Calculations on tetragonal CoSbO4 (I-4m2) (+1.6% isotropic strain within the (100) plane) with PBEsol (remark: doubtful) yield a highest spin moment of any atom of 0.922 μ_B.
Calculations on YScIn2N4 (Pmm2) (+1.6% uniaxial strain along [100]) with GW (G0W0@PBE) yield a calculated minimum direct band gap of 1.875 eV.
Calculations on ScAlO3 (R3m) with PBE yield an electron band mass of 1.59 m_e.
With PET-MAD-S 1.6 (machine-learned potential), we obtain for Si5GeP8 (Cc) (remark: without LO-TO splitting) a highest phonon wavenumber at q = 0 (without LO–TO splitting) of 526 cm-1.
With LDA, we obtain for monoclinic Ta2W3C2N3 (Pm) a cell volume per atom of 10.2 Å^3/atom.
With PET-OMAD-S (machine-learned potential), we obtain for monoclinic YSc2AlN4 (Pm) an E_form of -1.66 eV per atom.
With PBE, we obtain for RePtNiGa (F-43m) (remark: not the ground state) an E_form of 0.18 eV per atom.
Calculations on B2 NiAl (Pm-3m) with PBEsol yield a density ρ of 6.065 g/cm^3, a mean nearest-neighbor separation of 2.479 angstrom, a lattice parameter a of 2.863 angstrom and an average Al-site bond length (12 nearest neighbors) of 2.607 angstrom. Experiment gives NiAl (Pm-3m) a density of 5.9 g/cm³ (298 K) and a = 2.875 Å (polycrystal, X-ray diffraction).
With PET-MAD-S 1.6+D3(BJ) (machine-learned potential), we obtain for trigonal InAl2NP2 (P3m1) an elastic modulus C44 of 40.65 GPa, a Voigt-Reuss-Hill Poisson ratio ν_VRH of 0.318, an empirical Vickers hardness estimate of 5.895 GPa, a speed of sound (longitudinal, polycrystalline) of 6.303 km s⁻¹, a vt (polycrystal) of 3.254 km s⁻¹ and an elastic Debye temperature θD of 411.1 K.
With PBEsol, we obtain for orthorhombic Hf2NiCu (Amm2) (+1% isotropic strain within the (001) plane) (remark: doubtful) a mean in-plane stress (negative in compression) of 2.103 GPa.
With HSE06@PBE, we obtain for hexagonal aluminum nitride (AlN) (P63/mmc) a calculated band gap Eg of 2.92 eV. Measurements on AlN (2H wurtzite, P63mc) find a band gap of 6.3 eV (direct).
Calculations on orthorhombic RuFe (Cmmm) with PBE yield an E_form of 0.26 eV per atom.
Calculations on Hf2CSi (R-3m) with PET-OMAD-S (machine-learned potential) yield a lowest ω_opt(Γ) (< 0 if imaginary) of 118.4 cm-1.
Calculations on monoclinic MgZnTe2 (Cm) with PBE yield a total energy with respect to the Cm configuration with 58% unlike-atom pairs of 6.011 meV atom⁻¹.
Calculations on tetragonal ZrTiC2 (P4/mmm) with LDA yield a cell volume per atom of 11.1 Å^3/atom.
Calculations on orthorhombic Ga2S2Se (Imm2) (+2.4% biaxial (100) strain at constant perpendicular cell length) with HSE06@PBE yield a calculated minimum direct band gap of 1.432 eV.
Calculations on a 2D slab of Cd3GeSSe2Te with PBE (remark: doubtful) yield an E_vac − EF of 4.45 eV.
Calculations on hexagonal K2Zn3N2Te (P6/mmm) with BLYP yield a cell volume per atom of 26.7 Å^3/atom.
With LDA, we obtain for orthorhombic Co2PtPd (Cmmm) a calculated band gap Eg of 0.00 eV.
With r²SCAN, we obtain for tetragonal potassium tetrafluorochlorate (KClF4) (I4/mcm) (remark: doubtful) a lattice parameter c of 10.75 angstrom. In experiments on KClF4 (I4/mcm), a = 6.18, c = 10.94 Å (KBrF4 type).
Calculations on Hg6SeS2Te3 (P31m) with PBE yield a density ρ of 7.373 g/cm^3, a mean nearest-neighbor separation of 2.691 angstrom, a lattice parameter a of 7.802 angstrom, a lattice parameter c of 7.389 angstrom and an average Hg-site bond length (4 nearest neighbors) of 2.766 angstrom.
With PBE, we obtain for tetragonal Na3BiO4 (I-42m) a bulk modulus of 40 GPa.
Calculations on Mg7MnAs4 (P-42m) (at 2 GPa) with PBE yield a mean density of states in a window of roughly ±0.4 eV centred on EF of 0.498 states/eV per atom, a spin polarization ratio near the Fermi energy of -32.13 % and a highest spin moment of any atom of 3.174 μ_B.
With PBE+D3(BJ), we obtain for trigonal W3MoSe6Te2 (P3m1) (+0.75% isotropic strain within the (0001) plane) an electron band mass of 0.55 m_e.
With r²SCAN, we obtain for a sheet of HfNbSe4 (remark: doubtful: it includes the strain energy of another functional's geometry) an E_form of -1.19 eV per atom.
With PBE, we obtain for tetragonal HfZr2SiO8 (I-4) (remark: doubtful: it includes the strain energy of another functional's geometry) an E_form of -3.25 eV per atom.
With HSE06@PBE, we obtain for monoclinic MgZnO2 (Cm) a calculated band gap Eg of 3.58 eV. When Mg0.5Zn0.5O (alloy) is measured, the band gap is 4.5 eV (film, metastable solid solution).
Calculations on monoclinic Bi4SbO4I (C2/m) with PBEsol yield a cell volume per atom of 20.3 Å^3/atom.
With WC, we obtain for trigonal calcium hafnium sulfide (CaHfS3) (P3m1) a hole eff. mass (directional harmonic avg.) of 0.570 m_e.
With GFN1-xTB (tight binding), we obtain for orthorhombic Ge4Si (Imma) (-1.5% isotropic strain within the (010) plane) a calculated band gap Eg of 0.00 eV. Measurements on unstrained Ge0.8Si0.2 (diamond, random alloy, Fd-3m) find a band gap of 0.85 eV (300 K).
Calculations on ScGaAl2N4 (P-42m) with SevenNet-0+D3(BJ) (machine-learned potential) yield a lowest ω_opt(Γ) (< 0 if imaginary) of 198.0 cm-1.
With PBE, we obtain for orthorhombic Co8GeP5 (Cmcm) an E_form of -0.42 eV per atom.